{"formula": "cubic ordered HgSe0.75S0.25", "sg": "P-43m", "case": "biaxially strained by +2.4% in the (001) plane", "xc": "Stillinger-Weber (force field)", "volume [Å³ per atom]": 28}
{"formula": "monoclinic Ga3NPAs", "sg": "Cm", "case": "biaxially strained by -0.5% in the (001) plane", "xc": "DFT (PBEsol)", "volume [Å³ per atom]": 17}
{"formula": "hexagonal V6BiSb", "sg": "P-6m2", "xc": "DFT (PBE)", "volume [Å³ per atom]": 16}
{"formula": "monoclinic ordered Hf0.25Zr0.5Ti0.25O2", "sg": "Cm", "xc": "DFT (r2SCAN)", "volume [Å³ per atom]": 14}
{"formula": "monoclinic Pd3Ru2NiSi3", "sg": "Pm", "xc": "DFT (PBEsol)", "volume [Å³ per atom]": 13}
{"formula": "rhombohedral Co3Ge2Se2", "sg": "R-3m", "case": "-1.2% [0001] uniaxial strain", "xc": "PET-OMat-S (machine-learned potential)", "volume [Å³ per atom]": 15}
{"formula": "In5Al3P7As", "sg": "Cm", "case": "-3% biaxial strain in the (001) plane", "xc": "PET-OMAD-S (machine-learned potential)", "volume [Å³ per atom]": 23}
{"formula": "monoclinic YScInN3", "sg": "C2/m", "case": "C2/m site ordering, fraction of unlike pairs = 71%", "xc": "SevenNet-0 (machine-learned potential)", "volume [Å³ per atom]": 13}
{"formula": "trigonal ordered Hf0.5Ti0.5NbCN", "sg": "P3m1", "case": "-1% [11-20] uniaxial strain", "xc": "DFT-LDA", "volume [Å³ per atom]": 10}
{"formula": "AlB3P4", "sg": "Imm2", "xc": "PBE+D3(BJ)", "volume [Å³ per atom]": 17}
{"formula": "NiFe", "sg": "C2/m", "case": "+1.5% uniaxial strain along [010]", "measured": "unstrained NiFe (P4/mmm): volume 11.49 Å³/atom (diffraction)", "xc": "MEAM (force field)", "volume [Å³ per atom]": 12}
{"formula": "kyanite (Al2SiO5)", "measured": "volume 9.14 Å³/atom (diffraction)", "xc": "DFT (r2SCAN)", "volume [Å³ per atom]": 9}
{"formula": "orthorhombic LaPd", "sg": "Cmcm", "xc": "DFT (PBE)", "volume [Å³ per atom]": 26}
{"formula": "IrCuAl6", "sg": "P-6m2", "case": "at 10 GPa", "xc": "revTPSS", "volume [Å³ per atom]": 14}
{"formula": "WMo", "sg": "Cmmm", "case": "+2.4% biaxial strain in the (100) plane", "xc": "DFT (r2SCAN)", "volume [Å³ per atom]": 16}
{"formula": "trigonal SiSe2", "sg": "P-3m1", "measured": "SiSe2 (Ibam): volume 28.25 Å³/atom (diffraction)", "xc": "PBE+D3(BJ)", "volume [Å³ per atom]": 21}
{"formula": "orthorhombic ordered MoSe1.5Te0.5", "sg": "Imm2", "xc": "MACE-MPA-0+D3(BJ) (machine-learned potential)", "volume [Å³ per atom]": 21}
{"formula": "rhombohedral ordered In0.2Sc0.8N", "sg": "R3m", "xc": "SevenNet-0 (machine-learned potential)", "volume [Å³ per atom]": 15}
{"formula": "tetragonal HfWO4", "sg": "P4/mmm", "case": "biaxially strained by +1% in the (110) plane", "xc": "RPBE", "volume [Å³ per atom]": 11}
{"formula": "rhombohedral ordered Mg0.5Hg0.5Se0.5Te0.5", "sg": "R3m", "xc": "DFT-LDA", "volume [Å³ per atom]": 30}
{"formula": "Hf2TiN3", "sg": "Immm", "xc": "PET-OMat-S (machine-learned potential)", "volume [Å³ per atom]": 11}
{"formula": "trigonal Ti3Mo3C4Si2", "sg": "P3m1", "xc": "PET-OMAD-S (machine-learned potential)", "volume [Å³ per atom]": 12}
{"formula": "c-ZrO2", "measured": "volume 10.99 Å³/atom (diffraction)", "xc": "MACE-MPA-0 (machine-learned potential)", "volume [Å³ per atom]": 11}
{"formula": "rhombohedral ordered ZnSe0.5Te0.5", "sg": "R3m", "case": "biaxially strained by +1% in the (0001) plane", "xc": "Stillinger-Weber (force field)", "volume [Å³ per atom]": 26}